Simulation summary

Pt3In2Te2 [R-3m] / PBEsol (remark: without LO-TO splitting) / highest zone-center phonon 211 cm-1
InScY2N4 [P4/mmm], biaxial ε∥ = -1.5%, (001) plane / r2SCAN / calculated band gap 0.34 eV
CaCrMnP2 [I-4m2], +3% biaxial strain in the (100) plane, other dimensions held / r2SCAN (remark: doubtful) / energy relative to the unstrained cell 15.05 meV/atom / mean in-plane stress, positive in tension 4.605 GPa
TaGaCaO5 [C2/c] / r²SCAN+D3(BJ) (remark: doubtful: it includes the strain energy of another functional's geometry) / formation energy -2.96 eV/atom
MgCd4SeTe4 [R3m] / r2SCAN / volume 33.6 Å³/atom
Mo (molybdenum), biaxial ε∥ = +0.8%, (110) plane / TASK / calculated band gap 0.00 eV [measured: unstrained Mo (Im-3m): band gap = 0 eV (a metal, no gap)]
AlGa2MgSr [I-4m2] / PET-OMAD-S (machine-learned potential) / lowest optical phonon at the zone centre (negative if imaginary) 93.02 cm⁻¹
α-divanadium pentoxide [Pmmn], biaxial ε∥ = -1.5%, (100) plane / r²SCAN+D3(BJ) / energy relative to the unstrained cell 2.461 meV/atom / mean in-plane stress, positive in tension -2.202 GPa
In7NAs6 [R3m] / PBEsol / elastic constant C44 22.67 GPa / Poisson's ratio (Hill average) 0.322 / Vickers hardness (empirical estimate) 3.603 GPa / longitudinal speed of sound in a polycrystal 3.988 km/s / transverse speed of sound in a polycrystal 2.042 km/s / elastic Debye temperature 229.1 K
Al4CdP4Te [R3m], -2% [11-20] uniaxial strain / LDA / energy relative to the unstrained cell 2.942 meV/atom / uniaxial stress, positive in tension -2.039 GPa
B1 gallium mononitride, +1% [001] uniaxial strain / PBEsol on HSE06 bands + SOC / electron mobility at 300 K (mean over directions) 829.6 cm²/(V s) / electron mobility at 300 K (along the stress) 962.9 cm²/(V s) / electron mobility at 300 K (across the stress, on average) 763.0 cm²/(V s) / hole mobility at 300 K (mean over directions) 81.52 cm²/(V s) / hole mobility at 300 K (along the stress) 51.41 cm²/(V s) / hole mobility at 300 K (across the stress, on average) 96.57 cm²/(V s) [measured: unstrained GaN (wurtzite, P63mc): electron mobility = 1250 cm²/(V s) (298 K), hole mobility = 30 cm²/(V s) (highest value)]
IrW [I41/amd] / PET-OMAD-S (machine-learned potential) / formation energy -0.16 eV/atom
Ag2Pt [Cmcm] / PET-OMAD-S (machine-learned potential) / volume 16.0 Å³/atom
CdCa2Te3 [P-3m1], with the lattice vectors of Ca2MgTe3 / PBEsol / lowest optical phonon at the zone centre (negative if imaginary) 59.51 cm⁻¹ / mean electronic relative permittivity 8.647 / long-wavelength refractive index (mean over directions) 2.941
Zn4S2SeTe [I-42m] / PBEsol / volume 22.0 Å³/atom
Pd3MoTi2Ge3 [Amm2] / PBEsol / bulk modulus 183 GPa